Formula, Symmetry, System, Functional, Result, experiment
MnPt(CN)3, "C2/m, #12", -, r²SCAN, maximum local moment m_max 3.96 μB; μ_0M_s 0.00 T; spin polarization ratio at the Fermi energy (absolute value) 0.0 %; E(lowest non-FM order) − E(FM) -31 meV per magnetic atom, -
Sc3Ti3Al2Ge2, "P4mm, #99", -, GGA-PBE, mass density 4.34 g/cc; E_hull (compound itself excluded from the hull) 37 meV/atom; E_coh 4.83 eV/atom; total density of states (TDOS) at EF 0.84 per eV per atom, -
GaSbCl6, "Cc, #9", -, r²SCAN+rVV10, magnetic moment 0.0 Bohr magnetons per atom, -
MgHfH6, "R3, #146", -, r²SCAN, magnetic moment 0.0 Bohr magnetons per atom, -
Ta3NbB4S2, "P3m1, #156", -, r²SCAN+rVV10, E_f -0.9 eV/atom, -
NaAgSe, "F-43m, #216", -, r²SCAN, mass density 5.07 g/cc; E_hull (compound itself excluded from the hull) 56 meV/atom; E_coh 2.85 eV/atom, -
Rb3Sb2Br9, "P-3m1, #164", -, HSE, computed minimum direct band gap 2.33 eV, optical gap 2.48 eV (at an unstated temperature)
LiNiPdF6, "P4_2nm, #102", -, r²SCAN, maximum local moment m_max 1.69 μB; μ_0M_s 0.12 T, -
PaSbTe, "I4/mmm, #139", -, r²SCAN+rVV10, E_f -0.8 eV/atom, -
WMn3B4, "Cm, #8", -, r²SCAN, E_f -0.4 eV/atom, -
Ni4H, "Pm-3m, #221", -, r²SCAN, mass density 8.84 g/cc; E_hull (compound itself excluded from the hull) 51 meV/atom; E_coh 4.14 eV/atom; total density of states (TDOS) at EF 1.18 per eV per atom, -
CsBiInF7, "Amm2, #38", -, HSE, computed minimum direct band gap 5.77 eV; mass density 5.46 g/cc; E_hull (compound itself excluded from the hull) 15 meV/atom, -
MgBrF, "Pmmn, #59", -, r²SCAN+rVV10, atomic volume 19 A^3/atom, -
LaPdSnGe2, "P4mm, #99", -, GGA-PBEsol, computed Eg 0.0 eV, -
Na2Zn(PO4)(OH), "P2_1/c, #14", -, r²SCAN+rVV10, computed minimum direct band gap 4.37 eV, -
ThRu2B2, "Fddd, #70", (110) surface plane, r²SCAN, vacuum work function 4.4 eV, -
K4CuAuBi2, "C2/m, #12", -, r²SCAN+rVV10, modulus of rigidity 8 GPa; Young's modulus E 22 GPa, -
KSbO3, "R-3, #148", -, r²SCANh, computed Eg 4.6 eV, -
RbTi2OTe2, "P4/mmm, #123", no spin, r²SCAN+rVV10, E_f -1.7 eV/atom, -
NaCrO2, Fd-3m, -, r²SCAN, maximum local moment m_max 2.43 μB; μ_0M_s 0.00 T; E(lowest non-FM order) − E(FM) -12 meV per magnetic atom, -
RbNaPbF6, P312, -, "r²SCAN, for one domain at 0 K", unsigned longitudinal piezoelectric modulus d in the c direction 0.0 pC/N, -
Mn2GaN4, Fd-3m, -, r²SCAN, magnetic moment 0.7 Bohr magnetons per atom, -
β-TiCl3, P63/mcm, -, HSE06+D3, magnetic moment 0.0 Bohr magnetons per atom, -
RbB(OH)4, "I-4, #82", -, DD-r²SCANH with spin-orbit coupling, computed Eg 10.1 eV, -
LaRuPH, "P4/nmm, #129", -, r²SCAN, magnetic moment 0.0 Bohr magnetons per atom, -
SrPbRu2O6, "I4/mmm, #139", -, r²SCAN, computed Eg 0.0 eV, -
high-temperature V3O5, -, -, r²SCAN, mass density 4.78 g/cc; E_hull (compound itself excluded from the hull) -4 meV/atom; E_coh 6.19 eV/atom; total density of states (TDOS) at EF 0.44 per eV per atom, "V3O5 (low-temperature phase, P2/c): density 4.72 g/cm³ (298 K, calculated from X-ray cell)"
Ba3Si2O7, R3m, -, HSE, computed Eg 4.1 eV, -
NaLiAu2P2, P-3m1, -, GGA-PBE, magnetic moment 0.0 Bohr magnetons per atom, -
Na3Li4Cu2Br11, P-1, -, r²SCAN, E_f -1.3 eV/atom, -
Ni3RhGe3Sb, "Pm, #6", -, r²SCAN, compression modulus 141 GPa, -
SrTiO3, "R-3c, #167", -, HSE, magnetic moment 0.0 Bohr magnetons per atom, -